When In2Te3 (F-43m) is measured, the volume is 35.18 Å³/atom (diffraction). Within RPBE, In2Te3 in No. 44 is found to have a mean atomic volume of 42 Å³/atom.
tremolite Ca2H2Mg5O24Si8 was studied in DFT-PBE, where its unit cell dimension a equals 10.009 angstrom, its cell length b equals 18.238 angstrom, its length of lattice vector c equals 5.342 angstrom and its lattice parameter β equals 104.30 °.
Within r2SCANh, NbO6Sr2Y in No. 14 is found to have an E_f of -3.4 eV per atom.
Experimentally, CuZn (Pm-3m) has a = 2.95 Å (β' (β-brass), CsCl type, 298 K). beta′-CuZn was studied in HSE06+D3, where its unit cell dimension a equals 2.896 angstrom.
In3Tm in No. 221 was studied in vdW-DF-cx, where its E_f equals -0.4 eV per atom.
ISSc in No. 59 was studied in r2SCAN+D4, where its mean atomic volume equals 30 Å³/atom.
In the lab, As2Zn3 (P42/nmc) shows a volume of 20.33 Å³/atom (diffraction). Within r2SCANh, As2Zn3 in No. 137 is found to have a mean atomic volume of 20 Å³/atom.
delafossite AgInO2 in No. 166 was studied in DFT-PBEsol, where its E_f equals -1.1 eV per atom.
Within HSE06+D3, MgB4 in Pnma is found to have a calculated Eg (direct) of 1.22 eV.
When AlC2Ti3 (P63/mmc) is measured, the highest zone-centre phonon is 663.2 cm⁻¹ (Raman scattering). Within rev-vdW-DF2, α-AlC2Ti3 (remark: without LO-TO splitting) is found to have an ω_max(Γ) of 663 cm-1.
When Be3Al2Si6O18 (P6/mcc) is measured, the formation enthalpy is -9007 kJ/mol (beryl, 298 K). Be3Al2Si6O18 in P6/mcc was studied in revTPSS, where its E_f equals -2.9 eV per atom.
Within DFT-PBEsol, half-Heusler HfPdSn is found to have a calculated energy band gap of 0.4 eV.
When Cu6Sn5 (C2/c) is measured, the bulk modulus is 84.4 GPa (ultrasonic pulse-echo). Within r2SCAN+rVV10, monoclinic Cu6Sn5 is found to have a bulk modulus of 99 GPa.
Experimentally, O7Sn2Ta2 (Fd-3m) has a volume of 13.04 Å³/atom (diffraction). Within DFT-HSE06, pyrochlore O7Sn2Ta2 is found to have a mean atomic volume of 14 Å³/atom.
As measured, FK (Fm-3m) has a zone-centre TO phonon of 192 cm⁻¹ (far-infrared spectroscopy). FK in No. 225 was studied in HSE06+D3, where its νTO(Γ) equals 202 cm-1.
As measured, Pd3Pb (Pm-3m) has a = 4.024 Å (cubic (fcc)). Pd3Pb in Pm-3m was studied in AM05, where its unit cell dimension a equals 4.033 angstrom.